First-principles data

InGa2N3 (space group Imm2) | B1WC | calculated lowest direct bandgap 1.756 eV
K2ScBO4 (space group I-4) | hybrid DFT (HSE06) | calculated lowest direct bandgap 5.502 eV
α-cristobalite SiO2 (space group P41212), +1% biaxial strain in the (001) plane | DD-RSH-CAM | calculated lowest direct bandgap 10.81 eV; vs measured: unstrained SiO2 (P42/mnm): optical gap = 8.75 eV (single crystal, 290 K, optical absorption threshold)
Mg2Pb4S3Se3 (space group Cm) | hybrid DFT (HSE06) | calculated lowest direct bandgap 1.076 eV
cesium sodium yttrium selenide (CsNaY2Se4) (space group P-6m2) | hybrid DFT (HSE06) | calculated lowest direct bandgap 3.441 eV | hole effective mass mh* harmonically averaged over directions 0.557 m₀
β-GaN, +0.75% uniaxial strain along [111] | revPBE0 | calculated lowest direct bandgap 3.669 eV; vs measured: unstrained GaN (zincblende, F-43m): band gap = 3.3 eV (0 K)
thortveitite-type Sc2Ge2O7 | DD-RSH-CAM | calculated lowest direct bandgap 8.136 eV
In2Ga2P3As (space group P-4m2) | hybrid DFT (HSE06) | calculated lowest direct bandgap 1.458 eV
zinc tin oxide (ZnSnO3) (space group Amm2), on the lattice of ZnGeO3 | PBE0+SOC | calculated lowest direct bandgap 2.966 eV; vs measured: unstrained ZnSnO3 (R-3): band gap = 3.7 eV (powder, optical absorption)
Li2PbGeS3Se (space group Cm) | TASK | calculated lowest direct bandgap 3.188 eV
zirconium platinum lead silicide (Zr2Pt2PbSi) (space group R3m) | hybrid DFT (HSE06) | calculated lowest direct bandgap 1.669 eV
ordered Si0.4375Ge0.5625 (space group P3m1), +0.8% uniaxial strain along [0001] | HISS | calculated lowest direct bandgap 1.371 eV | strain-induced change in total energy 0.883 meV atom⁻¹ | longitudinal stress in uniaxial tension (+) or compression (−) 1.660 GPa